Relaxed structures from a DFT study of Ca on Y's site in YOF (R-3m)

They can include metastable forms and reference structures, such as a clean host or a free molecule. Learned potentials proposed many of the starting structures, and made any amorphous part.

A periodic cell (CaF22O22Y21, charge -1), relaxed in r2SCAN:
66
Lattice="7.5924 -6.5752 0 -7.5924 -2.1917 6.2998 -1.8981 -7.6711 -6.2998" pbc="T T T"
F 0.024 -8.778 -5.629
Y 1.91 -9.868 -4.569
Y 3.814 -13.162 -4.539
Y -1.896 -9.848 -4.546
O -1.897 -7.677 -4.067
O 0.022 -10.958 -4.02
O 3.81 -10.95 -4.016
O 1.909 -7.685 -4.023
O 0.002 -13.148 -2.29
O -5.705 -9.869 -2.301
O -1.9 -9.945 -2.315
O 1.902 -9.868 -2.302
O 5.692 -9.855 -2.292
O -3.866 -6.536 -2.307
O 0.071 -6.535 -2.306
Y 3.795 -10.974 -1.738
Y -3.786 -10.948 -1.747
Y -0.01 -10.946 -1.741
Y -5.68 -7.667 -1.736
Ca -1.899 -7.674 -1.687
Y 1.884 -7.67 -1.745
Y 5.688 -7.672 -1.735
Y -0.007 -4.398 -1.734
F -5.689 -12.061 -0.694
F -1.898 -12.074 -0.673
F 1.876 -12.047 -0.658
F -7.599 -8.771 -0.687
F -3.838 -8.789 -0.67
F 0.034 -8.788 -0.671
F 3.788 -8.765 -0.686
F 1.922 -5.469 -0.663
F -1.899 -5.431 -0.661
F -0.004 -2.178 -0.686
F -1.898 -14.237 0.679
F -3.786 -10.965 0.678
F -0.017 -10.956 0.692
F -5.706 -7.664 0.697
F -1.902 -7.667 0.742
F 1.895 -7.666 0.688
F 5.67 -7.679 0.674
F -3.82 -4.382 0.689
F 0.015 -4.377 0.691
F 3.813 -4.383 0.684
Y -1.9 -12.053 1.734
Y -3.798 -8.762 1.723
Y -0.013 -8.759 1.723
Y 3.785 -8.769 1.731
Y -5.708 -5.479 1.737
Y -1.899 -5.48 1.722
Y 1.908 -5.473 1.739
Y -7.608 -8.777 1.76
O -1.905 -9.863 2.293
O 1.881 -9.864 2.29
O -7.604 -6.561 2.287
O -3.807 -6.566 2.294
O 0.008 -6.567 2.291
O 3.788 -6.588 2.284
O -1.918 -3.289 2.273
O -3.798 -8.761 4.004
O -0.007 -8.762 4.002
O -5.697 -5.478 4.013
O -1.895 -5.482 4.001
Y -3.794 -6.574 4.564
Y 0.003 -6.571 4.564
Y -5.701 -3.285 4.565
F -1.895 -7.672 5.607

A periodic cell (CaF22O22Y21, charge +1), relaxed in r2SCAN with forces of up to 0.13 eV/Å left:
66
Lattice="7.5924 -6.5752 0 -7.5924 -2.1917 6.2998 -1.8981 -7.6711 -6.2998" pbc="T T T"
F -0.36 -8.557 -5.335
Y 3.643 -13.06 -4.807
Y -1.959 -9.942 -4.509
Y 1.878 -9.824 -4.548
O 0.01 -10.96 -4.039
O 3.762 -10.955 -4.024
O 1.906 -7.658 -4.038
O -2.316 -7.441 -3.645
O -3.337 -6.828 -2.687
O 0.004 -13.166 -2.275
O -1.873 -9.972 -2.297
O -5.704 -9.895 -2.331
O 1.926 -9.853 -2.277
O 5.712 -9.844 -2.313
O 0.079 -6.557 -2.303
Y 0.024 -10.978 -1.758
Y 3.868 -10.878 -1.759
Y -5.735 -7.775 -1.758
Y 5.719 -7.67 -1.766
Y -3.8 -10.945 -1.719
Y 1.914 -7.657 -1.733
Y -0.007 -4.396 -1.719
Ca -1.726 -7.775 -1.434
F 2.265 -12.271 -0.977
F -7.541 -8.799 -0.717
F 3.851 -8.769 -0.696
F -3.851 -8.709 -0.667
F -1.954 -5.458 -0.659
F 1.894 -5.462 -0.667
F 0.027 -2.206 -0.689
F -1.907 -12.109 -0.647
F -5.852 -11.94 -0.587
F 0.099 -8.83 -0.606
F 0.134 -11.082 0.575
F 3.753 -4.329 0.608
F -1.887 -14.363 0.679
F -3.793 -10.958 0.663
F 1.935 -7.653 0.694
F -5.767 -7.632 0.708
F 5.76 -7.622 0.675
F -3.864 -4.352 0.676
F -0.03 -4.364 0.715
F -1.878 -7.679 0.814
Y -1.891 -12.062 1.704
Y -3.786 -8.774 1.719
Y 0.019 -8.751 1.745
Y 3.783 -8.767 1.719
Y -5.687 -5.474 1.743
Y -1.93 -5.481 1.738
Y 1.871 -5.473 1.732
Y -7.555 -8.678 1.8
O -1.858 -9.9 2.25
O 1.882 -9.853 2.307
O -3.813 -6.578 2.273
O -0.005 -6.552 2.302
O -7.611 -6.535 2.31
O 3.791 -6.53 2.29
O -1.945 -3.296 2.28
O -3.782 -8.771 3.989
O -0.009 -8.746 4.012
O -5.703 -5.48 3.982
O -1.944 -5.449 4.033
Y -3.836 -6.571 4.523
Y -0.006 -6.554 4.555
Y -5.731 -3.289 4.552
F -1.93 -7.65 5.534

A periodic cell (CaF22O22Y21, charge +3), relaxed in r2SCAN:
66
Lattice="7.5924 -6.5752 0 -7.5924 -2.1917 6.2998 -1.8981 -7.6711 -6.2998" pbc="T T T"
F -0.363 -8.566 -5.294
Y 3.616 -13.045 -4.862
Y -1.937 -10.023 -4.58
Y 1.876 -9.827 -4.552
O 1.928 -14.191 -3.965
O 0.018 -10.99 -4.033
O 3.757 -10.983 -3.986
O 1.921 -7.653 -4.034
O -2.33 -7.43 -3.537
O -3.315 -6.842 -2.744
O 0.038 -6.574 -2.355
O -0.013 -13.168 -2.273
O -5.712 -9.893 -2.316
O -1.871 -9.936 -2.342
O 1.914 -9.823 -2.281
O 5.711 -9.829 -2.322
Y 0.028 -10.971 -1.755
Y 5.723 -7.655 -1.767
Y -3.809 -10.935 -1.72
Y 3.847 -10.801 -1.704
Y -5.788 -7.779 -1.711
Y 1.91 -7.641 -1.734
Y -0.026 -4.395 -1.741
Ca -1.71 -7.785 -1.369
F 2.272 -12.261 -1.021
F -1.912 -12.092 -0.665
F -7.565 -8.802 -0.691
F -3.83 -8.691 -0.707
F 3.864 -8.728 -0.678
F -1.988 -5.481 -0.708
F 1.867 -5.478 -0.704
F 0.024 -2.22 -0.682
F -5.857 -11.952 -0.583
F 0.113 -8.818 -0.598
F 0.134 -11.076 0.573
F 3.737 -4.348 0.6
F -1.906 -14.386 0.725
F -3.795 -10.968 0.676
F -5.74 -7.627 0.684
F 1.956 -7.643 0.719
F 5.81 -7.591 0.731
F -0.036 -4.41 0.696
F -3.862 -4.34 0.672
F -1.871 -7.682 0.845
Y -1.888 -12.07 1.702
Y -3.765 -8.78 1.716
Y 3.797 -8.763 1.739
Y -7.496 -8.667 1.731
Y -5.684 -5.459 1.732
Y -1.937 -5.496 1.734
Y 1.875 -5.498 1.735
Y 0.036 -8.76 1.751
O -1.85 -9.906 2.259
O 1.897 -9.851 2.318
O -3.822 -6.578 2.272
O -0.005 -6.558 2.316
O -7.6 -6.541 2.297
O -1.938 -3.311 2.286
O -3.783 -8.766 3.975
O -0.002 -8.746 4.013
O -5.72 -5.479 3.97
O -1.955 -5.443 4.02
Y -3.854 -6.563 4.514
Y -0.026 -6.547 4.555
Y -5.732 -3.3 4.56
F -1.938 -7.643 5.514

A periodic cell (CaF22O22Y21, atomic moments summing to 0.9 μB), relaxed in r2SCAN:
66
Lattice="7.5924 -6.5752 0 -7.5924 -2.1917 6.2998 -1.8981 -7.6711 -6.2998" pbc="T T T"
F 0.015 -8.781 -5.62
Y 3.808 -13.164 -4.553
Y -1.898 -9.855 -4.564
Y 1.907 -9.867 -4.576
O 0.016 -10.962 -4.009
O 3.805 -10.953 -4.008
O -1.9 -7.676 -4.046
O 1.907 -7.681 -4.016
O 0.005 -13.146 -2.294
O -5.704 -9.867 -2.308
O -1.898 -9.937 -2.328
O 1.907 -9.863 -2.311
O 5.694 -9.854 -2.302
O -3.864 -6.534 -2.316
O 0.072 -6.532 -2.315
Y 3.802 -10.968 -1.732
Y -3.793 -10.948 -1.743
Y 0 -10.944 -1.735
Y -5.683 -7.666 -1.73
Ca -1.893 -7.662 -1.664
Y 1.891 -7.665 -1.737
Y 5.69 -7.665 -1.735
Y -0.004 -4.389 -1.728
F -5.689 -12.059 -0.696
F -1.899 -12.066 -0.685
F 1.884 -12.041 -0.668
F -7.6 -8.772 -0.692
F -3.833 -8.786 -0.678
F 0.034 -8.788 -0.679
F 3.794 -8.766 -0.691
F 1.921 -5.466 -0.669
F -1.896 -5.434 -0.671
F -0.007 -2.18 -0.691
F -1.898 -14.24 0.687
F -3.79 -10.968 0.686
F -0.015 -10.962 0.697
F -5.706 -7.665 0.697
F -1.899 -7.668 0.742
F 1.901 -7.665 0.687
F 5.677 -7.675 0.681
F -3.811 -4.383 0.692
F 0.015 -4.379 0.694
F 3.812 -4.382 0.694
Y -1.897 -12.055 1.727
Y -7.603 -8.777 1.746
Y -3.793 -8.764 1.717
Y -0.009 -8.763 1.717
Y 3.788 -8.773 1.723
Y -5.701 -5.479 1.733
Y -1.898 -5.486 1.72
Y 1.905 -5.48 1.733
O -1.902 -9.867 2.294
O 1.888 -9.863 2.29
O -7.599 -6.569 2.295
O -3.806 -6.571 2.296
O 0.01 -6.569 2.295
O 3.79 -6.588 2.292
O -1.91 -3.292 2.28
O -3.798 -8.761 3.997
O -0.006 -8.761 3.996
O -5.698 -5.474 4.007
O -1.897 -5.479 3.996
Y -3.797 -6.57 4.564
Y 0.002 -6.569 4.566
Y -5.703 -3.282 4.563
F -1.897 -7.669 5.604

A periodic cell (CaF22O22Y21, charge +2, atomic moments summing to 0.9 μB), relaxed in r2SCAN with forces of up to 0.47 eV/Å left:
66
Lattice="7.5924 -6.5752 0 -7.5924 -2.1917 6.2998 -1.8981 -7.6711 -6.2998" pbc="T T T"
F -0.385 -8.554 -5.268
Y 3.595 -13.026 -4.868
Y -1.931 -10.045 -4.571
Y 1.88 -9.821 -4.543
O 1.933 -14.179 -3.967
O 0.025 -10.996 -4.046
O 3.756 -10.987 -3.986
O -2.345 -7.421 -3.56
O -3.296 -6.854 -2.734
O -0.019 -13.177 -2.263
O -5.71 -9.894 -2.314
O -1.869 -9.942 -2.339
O 1.911 -9.815 -2.275
O 5.713 -9.833 -2.311
O 0.038 -6.581 -2.348
Y 0.018 -10.973 -1.766
Y 5.731 -7.66 -1.773
Y -3.799 -10.94 -1.726
Y 3.839 -10.775 -1.702
Y -5.809 -7.789 -1.708
Y 1.908 -7.633 -1.743
Y -0.022 -4.407 -1.744
Ca -1.687 -7.805 -1.374
F 2.298 -12.276 -1.056
F -1.913 -12.102 -0.652
F -7.564 -8.816 -0.676
F -3.833 -8.682 -0.709
F 3.867 -8.715 -0.668
F -2.004 -5.488 -0.709
F 1.874 -5.48 -0.693
F 0.03 -2.225 -0.672
F -5.865 -11.933 -0.571
F 0.119 -8.83 -0.585
F 0.147 -11.094 0.557
F 3.734 -4.333 0.586
F -1.906 -14.395 0.729
F -3.79 -10.967 0.668
F -5.745 -7.609 0.671
F 1.955 -7.639 0.718
F 5.82 -7.585 0.736
F -0.04 -4.419 0.687
F -3.876 -4.334 0.663
F -1.867 -7.679 0.833
Y -1.889 -12.063 1.708
Y -3.758 -8.777 1.717
Y 3.793 -8.759 1.744
Y -7.474 -8.66 1.744
Y -5.687 -5.456 1.746
Y -1.943 -5.493 1.739
Y 1.872 -5.498 1.741
Y 0.035 -8.754 1.761
O -1.843 -9.904 2.25
O -5.661 -9.836 2.247
O 1.894 -9.85 2.313
O -3.823 -6.577 2.26
O -0.011 -6.554 2.312
O -7.605 -6.536 2.294
O -1.947 -3.309 2.272
O -3.775 -8.77 3.977
O -0.001 -8.745 4.025
O -5.719 -5.482 3.98
O -1.959 -5.445 4.031
Y -3.853 -6.568 4.502
Y -0.032 -6.549 4.552
Y -5.733 -3.305 4.552
F -1.942 -7.647 5.52

A periodic cell (CaF22O22Y21, charge +1), relaxed in r2SCAN with forces of up to 0.18 eV/Å left:
66
Lattice="7.5924 -6.5752 0 -7.5924 -2.1917 6.2998 -1.8981 -7.6711 -6.2998" pbc="T T T"
F 0.023 -8.769 -5.557
Y 3.96 -13.069 -4.833
Y 1.912 -9.863 -4.566
Y -1.905 -9.807 -4.525
Y -0.001 -6.598 -4.458
O -0.006 -10.959 -4.036
O 3.866 -10.987 -3.961
O 1.939 -7.686 -3.985
O -1.928 -7.61 -4.007
O 2.015 -14.159 -3.929
O 2.987 -13.545 -2.959
O 0.006 -13.167 -2.265
O -5.732 -9.866 -2.265
O -1.86 -9.941 -2.285
O 1.886 -9.858 -2.3
O 5.7 -9.813 -2.265
O 0.094 -6.539 -2.254
Y 5.728 -7.651 -1.757
Y 0.006 -10.962 -1.736
Y -3.772 -10.937 -1.724
Y 3.785 -10.809 -1.718
Y 1.923 -7.637 -1.727
Y -0.018 -4.391 -1.732
Ca -1.779 -7.763 -1.622
Y -5.894 -7.807 -1.449
F -2.201 -5.613 -0.92
F 2.119 -12.171 -0.709
F -5.702 -12.061 -0.678
F -1.916 -12.055 -0.68
F 3.778 -8.765 -0.69
F -3.838 -8.638 -0.683
F -7.694 -8.838 -0.617
F 0.129 -8.755 -0.606
F 1.929 -5.448 -0.634
F 0.01 -2.161 -0.65
F -1.847 -14.189 0.63
F 0.069 -11.014 0.627
F -0.103 -4.428 0.623
F -3.791 -10.942 0.679
F 5.657 -7.632 0.658
F 3.852 -4.388 0.68
F -3.757 -4.327 0.708
F -5.764 -7.701 0.779
F -1.858 -7.651 0.753
F 2.089 -7.568 0.84
Y -1.866 -12.032 1.733
Y -3.759 -8.764 1.743
Y 0.033 -8.743 1.733
Y -1.919 -5.483 1.729
Y 1.863 -5.408 1.732
Y 3.825 -8.824 1.778
Y -5.705 -5.479 1.75
O -1.853 -9.86 2.268
O 1.911 -9.879 2.296
O -7.613 -6.562 2.307
O -3.817 -6.565 2.279
O 0.018 -6.534 2.276
O -1.888 -3.264 2.306
O -3.764 -8.749 4.009
O 0.016 -8.749 3.99
O -5.719 -5.492 4.013
O -1.913 -5.456 3.978
Y -3.817 -6.554 4.545
Y -0.014 -6.542 4.515
Y -5.723 -3.324 4.586
F -1.868 -7.635 5.524

A periodic cell (CaF44O44Y43, charge -1), relaxed in r2SCAN:
132
Lattice="-1.8981 -1.0959 12.5995 -11.3886 2.1917 -6.2998 3.7962 -10.9587 -6.2998" pbc="T T T"
O -7.591 -8.768 -10.364
O -5.621 -7.631 -8.605
O -7.59 -4.378 -8.594
Ca -7.591 -8.77 -7.972
Y -3.814 -8.764 -8.031
Y -5.698 -5.499 -8.031
F -1.894 -9.868 -6.978
F -3.774 -6.564 -6.955
F -7.589 -6.533 -6.959
F -9.486 -3.288 -6.976
F -3.785 -8.76 -5.597
F -0.002 -8.765 -5.607
F -9.504 -5.477 -5.596
F -5.679 -5.478 -5.596
F -1.887 -5.476 -5.598
F -7.582 -2.198 -5.616
F -9.469 1.084 -5.623
F -7.592 -8.769 -5.548
Y -5.697 -9.862 -4.572
Y -1.892 -9.867 -4.56
Y -7.595 -6.583 -4.572
Y -3.789 -6.577 -4.554
Y 0.01 -6.58 -4.552
Y -9.492 -3.284 -4.561
Y -5.691 -3.293 -4.564
Y -7.587 -0.003 -4.566
Y 1.915 -9.875 -4.537
O -5.686 -7.668 -3.999
O -1.892 -7.672 -3.998
O 1.905 -7.657 -4.011
O -7.591 -4.383 -4.009
O -3.79 -4.383 -4
O -9.47 -1.101 -4.019
O -5.684 -1.103 -4.011
O -5.691 -9.863 -2.288
O -1.899 -9.862 -2.287
O 1.828 -9.826 -2.304
O -7.593 -6.577 -2.289
O -3.792 -6.575 -2.279
O -0.001 -6.578 -2.28
O -9.493 -3.291 -2.291
O -5.695 -3.292 -2.29
O -1.895 -3.29 -2.282
O -11.388 -0.084 -2.307
O -7.582 -0.005 -2.298
O -3.795 -0.001 -2.286
Y -9.492 -7.671 -1.727
Y -5.695 -7.673 -1.731
Y -1.893 -7.676 -1.726
Y 1.907 -7.693 -1.729
Y -7.597 -4.383 -1.739
Y -3.796 -4.385 -1.731
Y 0.007 -4.389 -1.723
Y -9.502 -1.083 -1.736
Y -5.7 -1.095 -1.736
Y -1.893 -1.095 -1.728
F -7.591 -8.768 -0.688
F -3.796 -8.769 -0.681
F -0.019 -8.76 -0.657
F -9.491 -5.472 -0.688
F -5.698 -5.48 -0.686
F -1.898 -5.48 -0.679
F -7.591 -2.196 -0.685
F -3.803 -2.198 -0.691
F 0.003 -2.194 -0.687
F -9.453 1.073 -0.664
F -0.009 -10.952 0.702
F -9.49 -7.651 0.678
F -5.692 -7.67 0.687
F -1.908 -7.667 0.697
F -7.594 -4.379 0.678
F -3.805 -4.392 0.681
F -0.002 -4.388 0.69
F -9.492 -1.108 0.699
F -5.702 -1.102 0.681
F -1.917 -1.108 0.676
Y -3.802 -8.769 1.745
Y -0.006 -8.763 1.747
Y -9.49 -5.478 1.738
Y -5.702 -5.484 1.74
Y -1.904 -5.474 1.744
Y -11.386 -2.195 1.745
Y -7.594 -2.194 1.735
Y -3.802 -2.198 1.735
Y -7.608 -8.778 1.761
Y 0 -2.174 1.76
O -5.68 -9.877 2.284
O -1.902 -9.865 2.301
O 1.887 -9.859 2.301
O -7.598 -6.559 2.284
O -3.801 -6.575 2.298
O -0.006 -6.571 2.299
O -9.488 -3.285 2.295
O -5.703 -3.294 2.29
O -1.918 -3.293 2.284
O -11.386 -0.01 2.301
O -7.59 -0.004 2.292
O -3.809 -0.018 2.283
O -3.794 -8.762 4.017
O -0.006 -8.765 4.021
O -5.689 -5.481 4.012
O -1.898 -5.482 4.015
O -11.384 -2.198 4.02
O -7.588 -2.194 4.009
O -3.804 -2.201 4.002
Y -1.902 -9.862 4.576
Y -3.796 -6.573 4.574
Y -0.003 -6.57 4.571
Y -9.484 -3.298 4.567
Y -5.689 -3.292 4.566
Y -1.886 -3.275 4.568
Y -11.385 -0.003 4.572
Y -7.587 -0.002 4.563
Y -3.776 -0.001 4.567
F -0.001 -10.96 5.613
F -1.899 -7.67 5.625
F -7.586 -4.383 5.622
F -3.798 -4.387 5.628
F 0.001 -4.403 5.64
F -9.477 -1.103 5.611
F -5.695 -1.102 5.621
F -1.936 -1.119 5.637
F -0.001 -6.575 6.992
F -5.689 -3.292 6.991
F -1.894 -3.301 7.004
F -7.581 -0.003 6.982
Y -3.788 -4.385 8.044
Y -5.689 -1.097 8.039
Y -1.891 -1.093 8.03
O -1.894 -5.482 8.605
O -3.795 -2.194 8.595
O -1.894 -1.096 10.312

A periodic cell (CaF44O44Y43, charge +1), relaxed in r2SCAN:
132
Lattice="-1.8981 -1.0959 12.5995 -11.3886 2.1917 -6.2998 3.7962 -10.9587 -6.2998" pbc="T T T"
O -8.011 -8.534 -9.944
O -5.608 -7.653 -8.611
O -7.569 -4.363 -8.601
Y -3.775 -8.771 -8.034
Y -5.68 -5.496 -8.021
Ca -7.415 -8.873 -7.73
F -1.898 -9.871 -6.991
F -7.644 -6.572 -6.972
F -3.77 -6.567 -6.967
F -9.473 -3.299 -6.99
F -0.07 -8.722 -5.671
F -3.774 -8.752 -5.591
F -9.53 -5.465 -5.618
F -5.696 -5.493 -5.619
F -1.884 -5.472 -5.612
F -7.575 -2.196 -5.626
F -7.564 -8.786 -5.475
F -9.836 1.291 -5.351
Y 1.739 -9.771 -4.805
Y -1.938 -9.857 -4.557
Y -7.58 -6.576 -4.559
Y -3.791 -6.571 -4.564
Y -0.017 -6.537 -4.56
Y -9.481 -3.302 -4.556
Y -5.691 -3.292 -4.564
Y -5.684 -9.87 -4.527
Y -7.585 -0.015 -4.541
O -5.674 -7.662 -3.988
O -1.883 -7.668 -3.999
O 1.865 -7.68 -4.007
O -7.588 -4.387 -4.009
O -3.794 -4.382 -4.01
O -9.482 -1.112 -4.03
O -5.699 -1.101 -4.007
O 2.351 -10.121 -2.683
O -5.69 -9.867 -2.275
O -1.901 -9.872 -2.259
O -7.586 -6.575 -2.286
O -3.772 -6.576 -2.285
O 0.021 -6.565 -2.268
O -9.481 -3.305 -2.284
O -5.686 -3.289 -2.284
O -1.898 -3.288 -2.29
O -11.366 -0.091 -2.302
O -7.587 -0.008 -2.297
O -3.8 -0.004 -2.303
Y -1.888 -7.664 -1.753
Y -1.899 -1.108 -1.755
Y -9.47 -7.667 -1.749
Y -5.687 -7.668 -1.731
Y 1.97 -7.587 -1.749
Y -7.581 -4.385 -1.729
Y -3.792 -4.386 -1.735
Y -0.001 -4.369 -1.727
Y -9.477 -1.119 -1.725
Y -5.694 -1.098 -1.732
F 0.357 -8.972 -0.963
F -7.565 -8.782 -0.685
F -3.804 -8.745 -0.667
F -9.494 -5.513 -0.663
F -5.686 -5.488 -0.686
F -1.896 -5.48 -0.67
F -7.584 -2.193 -0.673
F -3.774 -2.174 -0.67
F 0.02 -2.204 -0.68
F -9.381 1.032 -0.609
F -1.753 -7.754 0.587
F -0.037 -10.93 0.686
F -9.495 -7.763 0.691
F -5.723 -7.657 0.716
F -7.593 -4.382 0.68
F -3.812 -4.371 0.683
F -0.002 -4.377 0.706
F -9.498 -1.117 0.716
F -5.692 -1.089 0.696
F -1.835 -1.047 0.689
Y -3.79 -8.78 1.712
Y -9.487 -5.461 1.724
Y -5.683 -5.465 1.727
Y -1.893 -5.493 1.729
Y -11.384 -2.191 1.743
Y -7.604 -2.188 1.742
Y -3.813 -2.199 1.721
Y 0.025 -8.774 1.753
Y -7.538 -8.683 1.787
Y -0.046 -2.283 1.796
O -5.675 -9.874 2.252
O -1.905 -9.859 2.281
O 1.905 -9.861 2.292
O -3.765 -6.594 2.25
O -0.003 -6.574 2.3
O -7.6 -6.534 2.292
O -9.487 -3.296 2.299
O -5.71 -3.279 2.298
O -1.936 -3.307 2.281
O -11.397 -0.012 2.323
O -7.588 -0.005 2.31
O -3.809 0.036 2.295
O -3.802 -8.761 3.99
O 0.006 -8.765 3.994
O -5.679 -5.495 3.992
O -1.898 -5.476 4.006
O -11.382 -2.197 4.018
O -7.616 -2.174 4.047
O -3.801 -2.227 3.984
Y -1.922 -9.85 4.515
Y -3.787 -6.579 4.557
Y -0.003 -6.573 4.569
Y -9.489 -3.274 4.579
Y -5.707 -3.314 4.569
Y -1.887 -3.298 4.58
Y -3.837 -0.106 4.552
Y -11.414 0.01 4.563
Y -7.601 0.01 4.588
F -0.036 -10.936 5.539
F -1.893 -7.663 5.601
F -7.578 -4.4 5.61
F -3.803 -4.384 5.617
F 0.003 -4.414 5.639
F -5.655 -1.12 5.587
F -1.936 -1.046 5.626
F -9.623 -1.019 5.712
F -0.003 -6.588 7.003
F -5.7 -3.285 6.985
F -1.891 -3.274 6.977
F -7.566 -0.029 6.962
Y -3.8 -4.381 8.028
Y -5.696 -1.103 8.034
Y -1.9 -1.096 8.036
O -1.901 -5.466 8.601
O -3.796 -2.192 8.582
O -1.912 -1.089 10.314

A periodic cell (CaF44O44Y43, charge +2, atomic moments summing to 0.9 μB), relaxed in r2SCAN with forces of up to 0.22 eV/Å left:
132
Lattice="-1.8981 -1.0959 12.5995 -11.3886 2.1917 -6.2998 3.7962 -10.9587 -6.2998" pbc="T T T"
O -8.046 -8.506 -9.856
O -5.642 -7.674 -8.663
O -7.573 -4.349 -8.603
Y -3.772 -8.766 -8.049
Y -5.688 -5.495 -8.042
Ca -7.376 -8.893 -7.676
F -1.906 -9.864 -6.996
F -7.692 -6.598 -7.028
F -3.797 -6.576 -6.996
F -9.473 -3.262 -6.982
F -0.084 -8.71 -5.689
F -3.769 -8.746 -5.594
F -9.538 -5.456 -5.628
F -5.72 -5.503 -5.645
F -1.897 -5.475 -5.624
F -7.562 -2.193 -5.629
F -7.561 -8.78 -5.463
F -9.872 1.314 -5.289
Y 1.69 -9.735 -4.865
Y -1.95 -9.851 -4.553
Y -7.577 -6.573 -4.56
Y -3.795 -6.564 -4.58
Y -0.028 -6.52 -4.564
Y -5.691 -3.288 -4.568
Y -5.678 -9.868 -4.526
Y -9.468 -3.318 -4.542
Y -7.572 -0.018 -4.544
O -5.672 -7.656 -3.999
O -1.879 -7.664 -4.004
O 1.858 -7.709 -3.975
O -7.583 -4.39 -4.007
O -3.8 -4.38 -4.021
O -9.468 -1.138 -4.036
O -5.698 -1.098 -4.003
O 2.394 -10.141 -2.733
O -5.699 -9.859 -2.281
O -1.931 -9.869 -2.255
O -7.586 -6.575 -2.29
O -3.774 -6.566 -2.299
O 0.007 -6.527 -2.271
O -9.475 -3.309 -2.269
O -5.681 -3.278 -2.28
O -1.903 -3.272 -2.302
O -11.36 -0.052 -2.346
O -7.59 0.001 -2.305
O -3.801 0.004 -2.302
Y -9.468 -7.662 -1.755
Y -1.902 -7.649 -1.761
Y -1.902 -1.098 -1.768
Y -5.68 -7.655 -1.748
Y 1.939 -7.492 -1.704
Y -7.572 -4.384 -1.722
Y -3.793 -4.377 -1.74
Y -0.015 -4.342 -1.748
Y -9.469 -1.118 -1.73
Y -5.691 -1.091 -1.727
F 0.395 -8.985 -1.042
F -7.559 -8.782 -0.679
F -3.806 -8.735 -0.676
F -5.684 -5.479 -0.695
F -1.911 -5.47 -0.676
F -7.574 -2.175 -0.671
F 0.023 -2.203 -0.676
F -9.491 -5.541 -0.644
F -3.745 -2.147 -0.649
F -9.363 1.03 -0.605
F -1.731 -7.755 0.571
F -0.044 -10.915 0.672
F -9.502 -7.827 0.741
F -5.691 -7.636 0.694
F -7.592 -4.37 0.678
F -3.817 -4.356 0.683
F 0 -4.405 0.69
F -9.499 -1.115 0.708
F -5.669 -1.069 0.714
F -1.773 -1.002 0.748
Y -3.766 -8.772 1.698
Y -7.445 -8.659 1.721
Y -9.481 -5.454 1.729
Y -1.896 -5.5 1.725
Y -5.673 -5.444 1.718
Y -0.016 -2.369 1.737
Y -11.383 -2.183 1.73
Y -7.605 -2.181 1.739
Y -3.809 -2.194 1.732
Y 0.025 -8.767 1.768
O -5.645 -9.864 2.237
O -3.761 -6.589 2.245
O -1.899 -9.854 2.275
O 1.903 -9.854 2.291
O 0.001 -6.571 2.309
O -7.59 -6.527 2.273
O -9.488 -3.291 2.293
O -5.708 -3.268 2.299
O -1.934 -3.311 2.271
O -11.4 -0.007 2.311
O -7.592 0.001 2.309
O -3.775 0.069 2.334
O -3.803 -8.753 3.98
O 0.005 -8.761 3.999
O -5.684 -5.496 3.983
O -1.898 -5.466 4.004
O -11.388 -2.189 4.002
O -7.622 -2.166 4.043
O -3.811 -2.221 3.991
Y -1.933 -9.839 4.502
Y -11.416 0.014 4.54
Y -3.788 -6.573 4.551
Y -0.006 -6.569 4.574
Y -9.486 -3.256 4.574
Y -5.719 -3.323 4.569
Y -1.89 -3.287 4.565
Y -3.928 -0.116 4.603
Y -7.626 0.015 4.591
F -0.044 -10.93 5.525
F -1.896 -7.654 5.6
F -7.577 -4.404 5.6
F -3.805 -4.38 5.608
F 0.001 -4.39 5.62
F -5.687 -1.129 5.601
F -1.929 -0.987 5.576
F -9.644 -1.006 5.716
F -0.002 -6.597 7.009
F -5.704 -3.283 6.983
F -1.896 -3.242 6.951
F -7.567 -0.025 6.959
Y -3.81 -4.37 8.011
Y -5.704 -1.102 8.039
Y -1.904 -1.089 8.03
O -1.91 -5.451 8.579
O -3.798 -2.179 8.575
O -1.911 -1.084 10.307

A periodic cell (CaF22O22Y21, charge +2, net moment 1 μB), relaxed in HSE06 with forces of up to 0.12 eV/Å left:
66
Lattice="7.5924 -6.5752 0 -7.5924 -2.1917 6.2998 -1.8981 -7.6711 -6.2998" pbc="T T T"
F -0.396 -8.548 -5.221
Y 3.585 -13.019 -4.866
Y 1.885 -9.817 -4.537
O 1.928 -14.177 -3.961
O 0.033 -11.007 -4.038
O 3.749 -10.984 -3.979
O -2.38 -7.402 -3.548
O -3.27 -6.871 -2.737
O 0.051 -6.575 -2.352
O -0.027 -13.185 -2.265
O -1.865 -9.958 -2.342
O -5.706 -9.894 -2.324
O 1.905 -9.803 -2.282
O 5.711 -9.833 -2.317
Y 0.014 -10.98 -1.772
Y 5.731 -7.663 -1.782
Y 1.914 -7.621 -1.755
Y -0.019 -4.408 -1.752
Y -3.795 -10.944 -1.734
Y 3.832 -10.759 -1.702
Y -5.821 -7.794 -1.709
Ca -1.672 -7.813 -1.375
F 2.31 -12.283 -1.097
F -7.559 -8.827 -0.682
F -3.833 -8.677 -0.719
F 3.876 -8.71 -0.671
F -2.017 -5.488 -0.718
F 1.878 -5.481 -0.699
F 0.042 -2.224 -0.68
F -1.917 -12.119 -0.647
F -5.881 -11.925 -0.565
F 0.12 -8.826 -0.584
F 0.158 -11.103 0.551
F 3.739 -4.335 0.584
F -1.912 -14.412 0.744
F -3.787 -10.961 0.668
F -5.753 -7.598 0.673
F 1.956 -7.636 0.727
F -0.043 -4.422 0.692
F -3.891 -4.329 0.667
F -1.865 -7.679 0.833
F 5.837 -7.574 0.751
Y -1.894 -12.063 1.716
Y -3.754 -8.78 1.721
Y -7.463 -8.656 1.746
Y -1.943 -5.489 1.745
Y -0.026 -2.389 1.731
Y 0.036 -8.752 1.769
Y 3.79 -8.758 1.751
Y -5.693 -5.453 1.755
Y 1.869 -5.507 1.751
O -5.655 -9.83 2.247
O -1.836 -9.903 2.254
O 1.891 -9.85 2.318
O -3.821 -6.575 2.262
O -0.017 -6.558 2.32
O -7.611 -6.534 2.301
O -1.947 -3.308 2.276
O -3.768 -8.764 3.963
O -0.005 -8.746 4.019
O -5.716 -5.483 3.971
O -1.965 -5.446 4.021
Y -3.854 -6.569 4.493
Y -0.039 -6.548 4.546
Y -5.729 -3.307 4.539
F -1.946 -7.646 5.522
